Within r²SCAN-L, HfVAl6 in P4/mmm is found to have a density of states N(E) averaged over approximately E_F ± 0.2 eV of 0.285 states/eV per atom.
Within HSE06, intermetallic Nb7Ir in I4/mmm is found to have a density of states N(E) averaged over approximately E_F ± 0.2 eV of 0.542 states/eV per atom.
ZnBiTe in Pmn21 was studied in PBEsol (remark: doubtful), where its density of states N(E) averaged over approximately E_F ± 0.2 eV equals 0.355 states/eV per atom.
Hf3TaO (hafnium tantalum oxide) in Pm-3m (uniaxial [110] strain of +4.5%, laterally clamped) was studied in OFR2, where its density of states N(E) averaged over approximately E_F ± 0.2 eV equals 0.509 states/eV per atom, its energy relative to the unstrained structure equals 29.00 meV per atom and its σ_uniaxial (tensile > 0) equals 11.90 GPa.
Within BEEF-vdW, La2GeSi in Amm2 is found to have a density of states N(E) averaged over approximately E_F ± 0.2 eV of 0.935 states/eV per atom and a mean Fermi speed of 2.874 10⁵ m/s.
Within r²SCAN, CaLiAs (calcium lithium arsenide) in I4/mmm is found to have a density of states N(E) averaged over approximately E_F ± 0.2 eV of 0.092 states/eV per atom.
Within BEEF-vdW, CoAgTe4 (cobalt silver telluride) in P2/m (pressurized to 1.5 GPa) is found to have a density of states N(E) averaged over approximately E_F ± 0.2 eV of 0.595 states/eV per atom.
Within LDA, intermetallic TaPdCu4 in F-43m is found to have a density of states N(E) averaged over approximately E_F ± 0.2 eV of 0.567 states/eV per atom.
intermetallic Ta3W in Fm-3m (same cell size and shape as V3W) was studied in rSCAN, where its density of states N(E) averaged over approximately E_F ± 0.2 eV equals 0.766 states/eV per atom and its mean Fermi speed equals 7.953 10⁵ m/s.
B2 FeAl was studied in HSE06, where its density of states N(E) averaged over approximately E_F ± 0.2 eV equals 0.780 states/eV per atom, its spin polarization around the Fermi energy equals -85.34 % and its largest on-site spin moment equals 1.039 μ_B. Experiment gives it an ordered moment of 0 μB (for Fe).
intermetallic CaZrCo2 in P4/mmm was studied in PBEsol+SOC (remark: doubtful), where its density of states N(E) averaged over approximately E_F ± 0.2 eV equals 0.674 states/eV per atom.
1T-NbTe2 in P-3m1 (-0.5% strain applied along the [1-100] axis) was studied in SCAN, where its density of states N(E) averaged over approximately E_F ± 0.2 eV equals 0.632 states/eV per atom and its mean Fermi speed equals 4.581 10⁵ m/s.
Within PBEsol, intermetallic CrGa2 in P6/mmm is found to have a density of states N(E) averaged over approximately E_F ± 0.2 eV of 0.571 states/eV per atom, a mean Fermi speed of 3.839 10⁵ m/s, a spin polarization around the Fermi energy of 36.48 %, an elastic stiffness c11 of 116.2 GPa, an elastic stiffness c12 of 126.5 GPa and an elastic stiffness c13 of 43.55 GPa.
Within HISS, intermetallic W5Ag in Cmmm ((001) biaxial strain, ε = +1%) is found to have a density of states N(E) averaged over approximately E_F ± 0.2 eV of 0.529 states/eV per atom, an energy relative to the unstrained structure of 5.383 meV per atom and a direction-averaged in-plane stress σ_ip (positive for tension) of 5.054 GPa.
Within r²SCAN, intermetallic Rh3Ir in Pm-3m (+3% strain applied along the [001] axis) is found to have a density of states N(E) averaged over approximately E_F ± 0.2 eV of 1.259 states/eV per atom, a mean Fermi speed of 5.133 10⁵ m/s, an energy relative to the unstrained structure of 13.68 meV per atom and a σ_uniaxial (tensile > 0) of 10.54 GPa.
Within SOGGA, intermetallic Y2CuAg in Amm2 is found to have a density of states N(E) averaged over approximately E_F ± 0.2 eV of 0.882 states/eV per atom and a mean Fermi speed of 3.156 10⁵ m/s.
Within r²SCAN+SOC, Ta2Ru2RhCo3 in C2/m is found to have a density of states N(E) averaged over approximately E_F ± 0.2 eV of 0.866 states/eV per atom.
intermetallic Nb3Au in P4/mmm was studied in PBEsol, where its density of states N(E) averaged over approximately E_F ± 0.2 eV equals 0.952 states/eV per atom, its mean Fermi speed equals 3.630 10⁵ m/s, its ħω_p (directional average) equals 5.185 eV, its in-plane Drude plasma frequency equals 5.027 eV, its Drude plasma energy ħω_p along the c axis equals 5.488 eV and its mean ρ_0 × λ over crystal directions equals 8.776 10⁻¹⁶ Ω m².
Within HSE03, SrTi2N3 in Immm is found to have a density of states N(E) averaged over approximately E_F ± 0.2 eV of 0.300 states/eV per atom.
Within PBEsol, intermetallic TiTaNbIr in F-43m is found to have a density of states N(E) averaged over approximately E_F ± 0.2 eV of 0.737 states/eV per atom and a mean Fermi speed of 3.722 10⁵ m/s.
Within optB86b-vdW, AlBNP in Pmm2 (+2.4% strain applied along the [001] axis) is found to have a density of states N(E) averaged over approximately E_F ± 0.2 eV of 0.180 states/eV per atom and a mean Fermi speed of 7.824 10⁵ m/s.
Mg3CuAl3Ge2 (magnesium copper aluminum germanide) in P-62m was studied in PBEsol, where its density of states N(E) averaged over approximately E_F ± 0.2 eV equals 0.303 states/eV per atom, its polycrystalline shear modulus in the Voigt-Reuss-Hill approximation equals 43.06 GPa, its isotropic Young's modulus in the Voigt–Reuss–Hill (VRH) scheme equals 108.2 GPa, its elastic stiffness c11 equals 139.5 GPa, its elastic stiffness c12 equals 49.73 GPa and its elastic stiffness c13 equals 36.74 GPa.
intermetallic MgFePt2 in P4/mmm ((001) plane strained biaxially by +1%, remaining dimensions unchanged) was studied in HSE06, where its density of states N(E) averaged over approximately E_F ± 0.2 eV equals 0.231 states/eV per atom, its spin polarization around the Fermi energy equals -25.53 %, its largest on-site spin moment equals 3.714 μ_B, its energy relative to the unstrained structure equals 3.161 meV per atom and its direction-averaged in-plane stress σ_ip (positive for tension) equals 3.234 GPa.
intermetallic ScHf4Ti in Amm2 ((100) plane strained biaxially by +2.4%, remaining dimensions unchanged) was studied in HSE06, where its density of states N(E) averaged over approximately E_F ± 0.2 eV equals 0.527 states/eV per atom, its energy relative to the unstrained structure equals 19.16 meV per atom and its direction-averaged in-plane stress σ_ip (positive for tension) equals 5.461 GPa.